YGa₂ in P6/mmm, no. 191, [0001] axis strained uniaxially by -1.5%
functional: DFT-PBEsol
remark: without LO-TO splitting
top zone-centre optical mode: 272 cm⁻¹

MgGeN₂ in R3m, no. 160, P = 15 GPa
functional: GW (G0W0 from PBE)
computed band-gap energy: 1.9 eV
measured: MgGeN2 (Pna21): band gap 4.28 eV (film, optical transmittance)

ordered Hg₀.₂Zn₀.₈S in R3m, no. 160, [1-100] axis strained uniaxially by -1%
functional: Stillinger-Weber (force field)
strain energy: 0.428 meV/atom
uniaxial stress (tension positive): -0.627 GPa

GaCl₂ in Pnna, no. 52
functional: DFT-PBE
computed band-gap energy: 3.5 eV

PbSnAs2 in R3m, +1.6% biaxial strain in the (0001) plane
functional: optB86b-vdW
strain energy: 3.511 meV/atom
mean in-plane stress (negative in compression): 1.011 GPa

ordered Cd₀.₅Zn₀.₅S₀.₅Se₀.₅ in P3m1, no. 156, [0001] axis strained uniaxially by -0.8%
functional: HSE06@PBE
computed lowest direct bandgap: 1.589 eV
measured: Cd0.5Zn0.5S0.5Se0.5 (wurtzite, P63mc): band gap 2.43 eV (film, 300 K, optical transmission)

WTe₃O₁₂ in Pmm2, no. 25
functional: rev-vdW-DF2
volume: 12 A^3/atom

VCr₂AlO₆ in R3, no. 146, (0001) biaxial strain, ε = -1%
functional: DFT-PBE
remark: not the ground state
volume: 10 A^3/atom

zinc-blende InP in F-43m, -1% biaxial strain in the (001) plane
functional: DFT-PBEsol
ρ_calc: 4.833 g cm⁻³
average nearest-neighbor distance: 2.534 Å
shortest P–neighbor distance in the first coordination shell: 2.534 Å
longest center-to-vertex distance in the P coordination polyhedron: 2.534 Å
strain perpendicular to the (001) plane: 1.111 %
measured: unstrained InP (cubic, F-43m): density 4.79 g/cm³

In₃Se₂S, freestanding sheet
functional: r²SCAN+D3(BJ)
remark: doubtful
ionisation energy: 6.3 eV

Li₂Ca₄AgCd in R-3m, no. 166
functional: DFT-PBEsol
volume: 27 A^3/atom

AsPSeTe₂ in R3m, no. 160
functional: PBE+D3(BJ)
remark: doubtful: the gap is so narrow that the bands may be inverted
harmonic average of the effective mass of holes over crystal directions: 0.151 mₑ

RuCo3Si8 in R-3m, +2.4% uniaxial strain along [1-100], other dimensions held
functional: DFT-PBE
density of electronic states g(E) within roughly 0.4 eV on either side of the Fermi level: 0.392 states/eV per atom
strain energy: 5.797 meV/atom
uniaxial stress (tension positive): 5.602 GPa

HfS₂, freestanding sheet
functional: DFT-PBEsol
computed band-gap energy: 1.1 eV

bcc Nb
functional: GFN1-xTB (tight binding)
volume: 19 A^3/atom
measured: volume 18.07 Å³/atom (diffraction)

PbHgSe₂ in P3m1, no. 156
functional: DFT-PBEsol
volume: 33 A^3/atom

Hf3WFe8 in P3m1
functional: PET-OMat-S (machine-learned potential)
remark: without LO-TO splitting
top zone-centre optical mode: 335 cm⁻¹

cinnabar-type HgSe
functional: DFT-r2SCAN
bulk modulus K: 16 GPa
measured: HgSe (F-43m): bulk modulus 48.3 GPa

Ge₂Sb₂Te₅ in Cm, no. 8, [001] axis strained uniaxially by +1.5%
functional: PET-MAD-S 1.6 (machine-learned potential)
volume: 32 A^3/atom

ferroelectric LiNbO₃ in R3c, no. 161, [11-20] axis strained uniaxially by -3%
functional: DFT-PBEsol
remark: doubtful
electron effective mass: 1.10 mₑ

WMoO4 in P-6m2
functional: DFT-PBEsol
computed band-gap energy: 0.4 eV

Ga₂CO in P3m1, no. 156, P = 10 GPa
functional: DFT-PBE
unit-cell edge length a: 3.275 Å
c-axis lattice parameter: 5.160 Å
ρ_calc: 5.801 g cm⁻³
average nearest-neighbor distance: 1.953 Å
shortest Ga–neighbor distance in the first coordination shell: 1.923 Å
longest center-to-vertex distance in the Ga coordination polyhedron: 2.080 Å

Na in Im-3m, no. 229, P = 6 GPa
functional: WC
density of electronic states g(E) within roughly 0.2 eV on either side of the Fermi level: 0.377 states/eV per atom
avg. Fermi velocity v_F: 11.55 10⁵ m/s
direction-averaged ω_p: 7.048 eV
bulk resistivity × MFP, directional mean: 11.08 10⁻¹⁶ Ω m²
measured: Na (Im-3m) at ambient pressure: plasma energy 5.7 eV (by fitting optical data)

AgInSn₂ in P-6m2, no. 187
functional: MACE-MPA-0 (machine-learned potential)
ΔH_f: 0.1 eV/atom

Ba2TiSnO6 in P4/mmm, -2% biaxial strain in the (110) plane
functional: DFT-PBEsol
strain energy: 12.16 meV/atom
mean in-plane stress (negative in compression): -7.344 GPa

NbBi in I4₁md, no. 109, (001) biaxial strain, ε = -1.6%
functional: WC
computed band-gap energy: 0.0 eV

honeycomb Na₂IrO₃, -4.5% (001) biaxial strain, out-of-plane dimension fixed
functional: DFT-PBE
average nearest-neighbor distance: 2.109 Å
shortest Na–neighbor distance in the first coordination shell: 2.217 Å
longest center-to-vertex distance in the Na coordination polyhedron: 2.404 Å

SiIn in I-4m2, no. 119, P = 0.5 GPa
functional: revTPSS
computed band-gap energy: 0.0 eV

anatase (TiO₂), -3% (110) biaxial strain, out-of-plane dimension fixed
functional: r²SCAN+rVV10
remark: doubtful
harmonic average of the effective mass of holes over crystal directions: 1.377 mₑ
measured: unstrained TiO2 (anatase, I41/amd): hole mass 0.8 m_e (298 K)

Fe₇Pt in Cmmm, no. 65
functional: MACE-MPA-0 (machine-learned potential)
remark: without LO-TO splitting
top zone-centre optical mode: 269 cm⁻¹

CsPbI₂Br perovskite in P4/mmm, no. 123
functional: DFT-PBEsol
volume: 46 A^3/atom
measured: CsPbI2Br (P21/m): volume 48.16 Å³/atom (295 K, diffraction)

TaNbO5 in Pmc21, -1.5% biaxial strain in the (001) plane
functional: DFT-PBE
electron effective mass: 0.75 mₑ